crystal & space group & system & method & calculated band gap [eV] & measured \\
\hline
Ti$_{3}$SnSe$_{8}$ & - & sheet, under an in-plane biaxial strain of -2% & DFT (PBEsol) & 0.0 & - \\
MgAl$_{2}$S$_{2}$Se$_{2}$ & No. 5 & - & PBE0@PBE & 4.6 & - \\
YTaO4 & P-4m2 & - & AM05 & 2.3 & YTaO4 (phase not stated): optical gap = 5.0 eV (luminescence excitation spectrum) \\
Ga2PAs & Pmn21 & +2% biaxial strain in the (001) plane & LDA+SOC & 0.6 & unstrained Ga2PAs (alloy, F-43m): band gap = 2.0 eV (300 K) \\
InGaP2 & Cm & - & HSE06@PBE & 1.5 & Ga0.5In0.5P (alloy, F-43m): band gap = 1.9 eV (298 K, direct, random alloy (disordered Ga/In)) \\
Ga2TaNbN4 & P3m1 & P3m1 order with 10% unlike pairs & LAK & 0.0 & - \\
SnBiInTe$_{4}$ & - & sheet, under an in-plane biaxial strain of +0.75% & HSE06@PBE & 0.6 & - \\
TlGaSeTe & No. 160 & - & hybrid DFT (HSE06) & 0.5 & - \\
Al2InGaSe6 & R3 & - & HSE06@PBE & 1.1 & - \\
ZrSnS$_{4}$ & - & sheet, under an in-plane biaxial strain of +0.5% & HSE06@PBE & 1.2 & - \\
B1 GaN & - & - & DFT-LDA & 0.4 & GaN (P63mc): band gap = 3.4 eV (bulk) \\
ordered GeS$_{0.25}$Se$_{0.25}$Te$_{0.5}$ & Pm, #6 & (001) biaxial strain, ε = -1.6% & rev-vdW-DF2 & 0.0 & - \\
GaN$_{5}$O$_{14}$ & No. 82 & biaxially strained by +3% in the (001) plane & HSE06@PBE & 3.8 & - \\
Li$_{3}$GeC$_{2}$ & No. 44 & - & DFT (PBEsol) & 0.9 & - \\
YInAl$_{2}$O$_{6}$ & No. 155 & - & DFT-LDA & 2.3 & - \\
9R Li & - & - & WC & 0.0 & band gap = 0 eV (a metal, no gap) \\
ordered W$_{0.5}$Mo$_{0.5}$Se$_{2}$ & No. 51 & biaxially strained by +1% in the (001) plane & GW (G0W0@PBEsol) & 1.1 & W0.5Mo0.5Se2 (monolayer, P63/mmc): optical gap = 1.63 eV (monolayer, 12 K, photoluminescence) \\
AlB$_{3}$N$_{4}$ & No. 6 & under uniaxial strain of -2% in the [100] direction & DFT-LDA & 2.5 & - \\
Li$_{4}$TeSeO$_{8}$ & No. 38 & biaxially strained by -3% in the (001) plane & HSE06@PBE & 4.3 & - \\
SnGe$_{4}$STe$_{4}$ & No. 160 & - & DFT-LDA & 0.4 & - \\
HfZr2GeO8 & Amm2 & - & TPSS & 2.8 & - \\
NiCu & No. 43 & - & DFT (PBE) & 0.0 & - \\
Sr$_{2}$MoReO$_{6}$ & No. 225 & - & DFT (PBEsol) & 0.0 & - \\
Li$_{2}$TaNbO$_{6}$ & No. 5 & - & HSE06@PBE & 5.8 & - \\
InSnTe2 & P4/mmm & - & DFT (r2SCAN) & 0.0 & - \\
ordered MgSe$_{0.25}$Te$_{0.75}$ & No. 121 & - & HSE06@PBE & 3.0 & - \\
ordered AlSe$_{0.5}$S$_{0.5}$ & No. 187 & (0001)-plane biaxial strain: +2.25%, cell clamped out of plane & HSE06@PBE & 1.9 & - \\
Pb$_{2}$TiSnO$_{6}$ & No. 99 & - & DFT-LDA & 2.3 & - \\
Li$_{2}$NiO$_{2}$ & No. 71 & - & hybrid DFT (HSE06) & 3.8 & - \\
Ni$_{2}$CuSn & No. 156 & biaxially strained by -1.5% in the (0001) plane & DFT-LDA & 0.0 & - \\
ordered Si$_{0.5}$Ge$_{0.5}$ & No. 186 & biaxially strained by -3% in the (0001) plane & PBE0 & 1.4 & Si0.5Ge0.5 (alloy, amorphous): optical gap = 1.43 eV (film, hydrogenated a-Si,Ge:H, about 50 at.% Ge, magnetron sputtered, Tauc plot) \\
GaAlAs2 & P3m1 & - & PBE0 & 2.2 & - \\